First-principles data

| Crystal | Space group | Case | Theory | Remark | Result | experiment |
|---|---|---|---|---|---|---|
| Cr3Si-type NiV3 | - | Nb substituting for vanadium (Nb_V), substituted fraction x = 1/24 | PET-MAD-S 1.6 (machine-learned potential) | - | substitutional energy 0.45 eV | - |
| ZrTiSe4 | P2/m | Rh substituting for Zr, 1 in 4 | r²SCAN+D3(BJ) | - | substitutional energy 3.62 eV | - |
| CaPd2GeSi | P4/nmm | - | DFT (r2SCAN) | - | electronic density of states near the Fermi level (within about 0.4 eV) 0.475 states/eV per atom | - |
| CdInPSe | - | (11-20) film, film thickness ~8 Å, plane indexed on the ordered lattice, As replacing the outermost P atoms | optB86b-vdW | - | valence band maximum below the vacuum level 5.45 eV | - |
| CoIrSiTi | No. 216 | (110) surface, 6.3 Å slab | PBEsol+DMFT | not the ground state | largest persistent d-electron local moment in the paramagnet 0.438 μ_B; maximum equal-time d-shell moment 1.562 μ_B; quasiparticle mass renormalisation 1.446 | - |
| Pb6TeSe3Br4 | P1 | - | revTPSS | doubtful: it includes the strain energy of another functional's geometry | formation energy from the elements -0.70 eV per atom | - |
| Hf2Zn | I4/mmm | Zr substituting for Hf, 1 in 18 | N12 | - | substitutional energy 0.01 eV | - |
| SSeW | No. 62 | sheet, N = 3 layers | r²SCAN+D3(BJ) | - | calculated bandgap energy 1.34 eV | SSeW (P3m1): optical gap 1.84 eV (film, 1 layer, photoluminescence band centre) |
| BFKO4P | No. 9 | neutral vacant P site (Va_P), supercell of 48 atoms | DD-RSH-CAM | doubtful | calculated width of the largest electronic gap close to E_F 7.847 eV | - |
| BaCaAg2Zn2 | P-3m1 | (11-20) surface, 9.3 Å film | DFT (PBEsol) | - | workfunction 3.15 eV | - |
| Ge2InMg3Pd2Ru | No. 38 | - | PET-OMat-S (machine-learned potential) | - | transverse acoustic velocity v_T in polycrystalline form 2.187 km/s; Debye temperature derived from elastic moduli 282.8 K | - |
| MnO6Sr2Te | No. 87 | (100) surface, 11.2 Å slab | DFT (PBEsol) | not the ground state | highest spin magnetic moment among all atomic sites 3.132 μ_B | - |
| PbS2SeSn2 | No. 36 | (001) surface, 8.8 Å slab | DFT (PBEsol) | - | surface energy σ 0.22 J m⁻² | - |
| Cl2H3Rb5 | No. 12 | neutral vacant Rb site (Va_Rb) (12-fold site), supercell of 30 atoms | DFT (r2SCAN) | - | net magnetic moment of the simulation cell (spin only) 1 μ_B; highest spin magnetic moment among all atomic sites 0.204 μ_B | - |
| Ag3LaPt2 | No. 191 | Y substituting for La (Y_La), substituted fraction x = 1/6 | rev-vdW-DF2 | doubtful: it includes the strain energy of another functional's geometry | substitutional energy 0.41 eV | - |
| Au2InTh | - | (110) film, thickness ≈ 12 Å, Ag substituted for the outermost Au | DFT (PBEsol) | - | workfunction 3.92 eV | - |
| YCuAl2 | C2/m | neutral Cu vacancy (site 1 of 2), 36-atom cell, from the pure elements | r²SCAN+SOC | doubtful: it includes the strain energy of another functional's geometry | formation energy E_f 1.83 eV | - |
| GeTeU | No. 139 | (100) surface, 4.1 Å slab | DFT (PBEsol) | - | surface energy σ 1.07 J m⁻² | - |
| FeRh3Sc4 | No. 139 | (100) surface, 6.7 Å slab | DFT (r2SCAN) | doubtful | surface energy σ 1.70 J m⁻² | - |
| Al8CoHf2 | No. 123 | neutral vacant Al site (Va_Al) (site 2 of 3), 33 atoms per supercell, pure elements as reference | hybrid DFT (HSE06) | doubtful: it includes the strain energy of another functional's geometry | formation energy E_f 1.51 eV | - |
| CuPt3 | - | (110) film, ≈10-Å-thick layer, film plane {100} in the underlying cubic frame, outermost Pt exchanged for Ni | hybrid DFT (HSE06) | - | electronic density of states near the Fermi level (within about 0.2 eV) 0.348 states/eV per atom; spin polarisation near the Fermi level -15.01 %; highest spin magnetic moment among all atomic sites 1.102 μ_B | - |
| Fe2H2TiZr | No. 12 | - | DFT (r2SCAN) | doubtful: the cells may be in different spin or electronic states, so their differences needn't come from the stated change | electronic density of states near the Fermi level (within about 0.4 eV) 0.577 states/eV per atom; Voigt–Reuss–Hill shear modulus 77.23 GPa; Hill-averaged Young's modulus 202.6 GPa; formation energy referenced to the Pmma phases of TiFeH and ZrFeH 92.02 meV per atom | - |
| AlAu | No. 187 | In substituting for Al (In_Al), In doping level: 8.33% | WC | - | electronic density of states near the Fermi level (within about 0.4 eV) 0.273 states/eV per atom | - |
| CdSn4Te5 | No. 79 | (110) surface, 13.9 Å slab | r²SCAN+SOC | - | CBM depth below vacuum 4.21 eV | - |